| Formula | Space group | Method | Result | experiment |
|---|---|---|---|---|
| Rb3ScNp2Te6 | C2/m | r2SCAN+rVV10 | electron band mass 0.56 mₑ | - |
| Y₆InAs₂Te₃ | C2/m | r2SCAN+rVV10 | elastic tensor component C11 150 GPa; elastic tensor component C12 21.6 GPa; elastic tensor component C13 27.1 GPa; elastic tensor component C22 116 GPa; elastic tensor component C23 65.7 GPa; elastic tensor component C33 113 GPa | - |
| RbBa2Ni2F11 | I4/mmm | r2SCAN+U | electron band mass 7.00 mₑ | - |
| Hf3ZnC2 | P63/mmc | r²SCAN | Hf-5d N(EF) per eV per Hf atom 0.39; Zn-3d N(EF) per eV per Zn atom 0.012; C-2p N(EF) per eV per C atom 0.070 | - |
| Zr2OsPdSb2 | I-42d | r²SCAN | average Zr Bader charge 1.63 e; average Os Bader charge -1.55 e; average Pd Bader charge -1.20 e; average Sb Bader charge -0.26 e | - |
| Y₂InGa₃ intermetallic | Fmmm | r²SCAN | mean atoms-in-molecules (AIM) basin volume for Y 17.5 Å3; mean atoms-in-molecules (AIM) basin volume for In 28.0 Å3; mean atoms-in-molecules (AIM) basin volume for Ga 23.6 Å3 | - |
| tantalum vanadium carbide Ta₂V₂C₃ | C2/m | r²SCAN | zz component of the Ta electric-field-gradient tensor in its principal axis system 16.3 ×10²¹ V/m²; ηQ(Ta) 0.17; magnitude of the Ta quadrupole coupling constant 1248 MHz; max. NQR freq. (Ta) 267 MHz; zz component of the V electric-field-gradient tensor in its principal axis system -6.19 ×10²¹ V/m²; ηQ(V) 0.28 | - |
| HfNbSn intermetallic | I4/mmm | r²SCAN | shortest Nb–Nb bond length 2.86 Å; minimum hafnium–tin bond distance d_min 2.90 Å | - |
| CaAuGaAl intermetallic | C2/m | r²SCAN | bare conduction-electron plasma energy Ep 4.63 eV; lowest of the three principal unscreened plasma energies 4.20 eV; lowest plasmon frequency 13.16 eV; localized surface plasmon resonance quality factor −ε1/ε2 at 633 nm 0.06; solar absorptance αs (opaque) 41 %; daylight transmittance of a 10 nm film 22 % | - |
| scandium orthoarsenate | Cmcm | r²SCAN | average Sc Bader charge 2.19 e; average As Bader charge 2.87 e; average O Bader charge -1.26 e | - |
| Cr₂P₅O₁₆ | P2/c | r2SCAN+U | m(Cr) 2.12 Bohr magnetons | - |
| magnesium molybdate | Cmcm | r²SCAN | electron band mass 6.30 mₑ | - |
| LaMgCu | Pmma | r²SCAN | heat of formation -0.16 eV atom⁻¹ | - |
| Co2Ga5 | P63/mmc | r²SCAN | avg. Im ε_inter for λ from 800 to 2500 nm 36 | - |
| BiO(NO3) | Pcca | r2SCAN+rVV10 | elastic tensor component C44 25.5 GPa; elastic tensor component C55 29.9 GPa; elastic tensor component C66 40.2 GPa | - |
| strontium aluminum hydride SrAl₂H₂ | P3̄m1 | r²SCAN | mean atoms-in-molecules (AIM) basin volume for Sr 19.3 Å3; mean atoms-in-molecules (AIM) basin volume for Al 21.8 Å3; mean atoms-in-molecules (AIM) basin volume for H 10.7 Å3 | - |
| calcium titanium trioxide | R3̄ | r²SCAN | shear modulus G 65.9 GPa; E 173 GPa; Poisson's ratio (μ) 0.31; ρ_calc 3.73 g/cm³; K 148 GPa; universal anisotropy index (5G_V/GR + KV/KR − 6) 0.85 | CaTiO3 (Pnma): shear modulus 105.5 GPa (polycrystal, pulse-echo ultrasonics), density 4.1 g/cm³ (293 K), bulk modulus 176 GPa; CaTiO3 (perovskite, Pnma): Poisson's ratio 0.25 |
| MnBO₃ | P1̄ | r2SCAN+U shifted to the HSE06 gap | index of refraction at 589 nm along a principal axis tilted 28° from b 1.52; refractive index at 589 nm in a direction 37° from the a axis 1.57; refractive index n for 589 nm light polarised at 25° to the c axis 2.73 | - |
| rubidium lithium chromium bromide Rb₂LiCrBr₆ | P3̄m1 | r2SCAN+U+rVV10 shifted to the HSE06 gap | long-wavelength refractive index 1.87; ε∞ 3.51; optical constant n at 589 nm 1.94; double refraction at long wavelengths 0.007; birefringence Δn at 589 nm 0.013; Abbe's number 15 | - |
| francium potassium gallium fluoride Fr₂KGa₃F₁₂ | R3̄m | r²SCAN | F 2p electron count per atom (filled states) 5.7; VBM-referenced center of mass of the occupied F 2p partial DOS -1.33 eV | - |
| NaTlInCl3 | P21/m | r2SCAN+rVV10 shifted to the HSE06 gap | refractive index n for 589 nm light polarised at 3° to the c axis 1.79; refractive index at 589 nm nearly normal to the bc plane 2.34; refractive index at 589 nm for light polarized along b 2.52 | - |
| Mg₃Ge₂O₅(OH)₄ | P31m | HSE | calculated direct band gap 4.82 eV; calculated band-gap energy (incl. SOC) 4.81 eV | - |
| SnNb4Se8 | C2/m | r2SCAN+rVV10 | color coordinate L* 70; redness (a*) -1; CIE 1976 b* coordinate -4; CIELAB chroma C* 4 | - |
| Cr4Ir5Zn | P4/mmm | r²SCAN | Cr-3d N(EF) per eV per Cr atom 1.03; Ir-5d N(EF) per eV per Ir atom 0.77; Zn-3d N(EF) per eV per Zn atom 0.017 | - |